According to HSE06 hybrid DFT, NaAg2GaCl6 (R3) (remark: without LO-TO splitting) has a highest Γ-point phonon frequency of 285 cm-1.
According to PET-OMat-S (machine-learned potential), SnSiC (Imm2, No. 44) (remark: without LO-TO splitting) has a highest Γ-point phonon frequency of 578 cm-1.
According to r2SCAN meta-GGA, CaAgZnSi2 (I-4m2, No. 119) (+3% equibiaxial strain in (001)) (remark: without LO-TO splitting) has a highest Γ-point phonon frequency of 456 cm-1.
According to PET-OMat-S (machine-learned potential), La2PtAg (P4/mmm, No. 123) (remark: without LO-TO splitting) has a highest Γ-point phonon frequency of 112 cm-1.
At the HSEsol level, RaMgPH (P3m1) (+1% biaxial strain in the (0001) plane, other dimensions held) (remark: without LO-TO splitting) shows a highest Γ-point phonon frequency of 986 cm-1.
According to HSE06 hybrid DFT, Ir2PdZn4 (I4/mmm, No. 139) (remark: without LO-TO splitting) has a highest Γ-point phonon frequency of 255 cm-1.
At the r2SCAN+D3(BJ) level, tetradymite-type Bi2Se2Te (under 1.5 GPa) (remark: without LO-TO splitting) shows a highest Γ-point phonon frequency of 177 cm-1. As measured, Bi2Se2Te (rhombohedral tetradymite-type, R-3m) at ambient pressure has a highest zone-centre phonon of 159 cm⁻¹ (300 K, polarised micro-Raman).
At the r2SCAN meta-GGA level, Zn2SnSiSbP3 (P1, No. 1) (remark: without LO-TO splitting) shows a highest Γ-point phonon frequency of 448 cm-1.
According to DFT (PBEsol), BaAg2HfSe3S (P1, No. 1) (remark: without LO-TO splitting) has a highest Γ-point phonon frequency of 353 cm-1.
At the r2SCAN meta-GGA level, CdCN2 (I-4m2) (remark: without LO-TO splitting) shows a highest Γ-point phonon frequency of 2076 cm-1.
According to HSE06 hybrid DFT, K3Cu3P2 (R-3m, No. 166) (remark: without LO-TO splitting) has a highest Γ-point phonon frequency of 363 cm-1.
According to PET-OMat-S (machine-learned potential), Rh6CuNiAl4 (I4/mmm, No. 139) (-2.25% equibiaxial strain in (100)) (remark: without LO-TO splitting) has a highest Γ-point phonon frequency of 376 cm-1.
According to optB88-vdW, Al3BN2P2 (P-4m2) (+2.4% biaxial strain in the (001) plane) (remark: without LO-TO splitting) has a highest Γ-point phonon frequency of 682 cm-1.
At the HSE06 hybrid DFT level, CoIrSi4 (R-3m, No. 166) (remark: without LO-TO splitting) shows a highest Γ-point phonon frequency of 368 cm-1.
At the HSE06 hybrid DFT level, WSn2 (I4/mcm, No. 140) (remark: without LO-TO splitting) shows a highest Γ-point phonon frequency of 200 cm-1.
At the DFT (PBEsol) level, V2TiSiC4 (P3m1) (remark: without LO-TO splitting) shows a highest Γ-point phonon frequency of 750 cm-1.
According to r2SCAN+D3(BJ), SbN9 (R-3, No. 148) (under 2 GPa) (remark: without LO-TO splitting) has a highest Γ-point phonon frequency of 2224 cm-1.
At the PET-OMAD-S (machine-learned potential) level, ordered W0.375Mo0.625 (Im-3m, No. 229) (remark: without LO-TO splitting) shows a highest Γ-point phonon frequency of 256 cm-1.
At the DFT (PBEsol) level, CsScS2 (R-3m) (remark: without LO-TO splitting) shows a highest Γ-point phonon frequency of 319 cm-1.
According to DFT (PBEsol), ordered Ta0.125Nb0.875 (P4/mmm, No. 123) (remark: without LO-TO splitting) has a highest Γ-point phonon frequency of 218 cm-1.
According to HSE06 hybrid DFT, BaCaSbF (P4/nmm, No. 129) (remark: without LO-TO splitting) has a highest Γ-point phonon frequency of 236 cm-1.
According to PET-OMAD-S (machine-learned potential), Ta3Mg (P4/mmm) (on the lattice of Ta3In) (remark: without LO-TO splitting) has a highest Γ-point phonon frequency of 279 cm-1.
According to DFT (PBEsol), NbCo2B2 (I4/mmm, No. 139) (remark: without LO-TO splitting) has a highest Γ-point phonon frequency of 640 cm-1.
According to r2SCAN meta-GGA, PbHfO3 (P21/m, No. 11) (remark: without LO-TO splitting) has a highest Γ-point phonon frequency of 682 cm-1.
According to DFT (PBEsol), antiperovskite Ca3NBi (Pm-3m, No. 221) (under 0.5 GPa) (remark: without LO-TO splitting) has a highest Γ-point phonon frequency of 304 cm-1.
According to HSE06 hybrid DFT, Ag5Al (P4/mmm, No. 123) (under 1.5 GPa) (remark: without LO-TO splitting) has a highest Γ-point phonon frequency of 238 cm-1.
According to HSE06 hybrid DFT, In2S (Cmcm, No. 63) (ε_biax = -4.5% in the (001) plane, all other strains zero) (remark: without LO-TO splitting) has a highest Γ-point phonon frequency of 207 cm-1.
At the SevenNet-0 (machine-learned potential) level, Pb3SnS4 (R-3m, No. 166) (remark: without LO-TO splitting) shows a highest Γ-point phonon frequency of 232 cm-1.
According to PET-MAD-S 1.6 (machine-learned potential), MgCd2Zn2S5 (R3m, No. 160) (remark: without LO-TO splitting) has a highest Γ-point phonon frequency of 396 cm-1.
At the MACE-MPA-0 (machine-learned potential) level, HfTi2Fe (Immm) (remark: without LO-TO splitting) shows a highest Γ-point phonon frequency of 228 cm-1.
According to DFT (PBEsol), Ba2Cu3S5 (Cmmm, No. 65) (remark: without LO-TO splitting) has a highest Γ-point phonon frequency of 358 cm-1.
At the HISS level, RbLiTeI6 (P312) (remark: without LO-TO splitting) shows a highest Γ-point phonon frequency of 222 cm-1.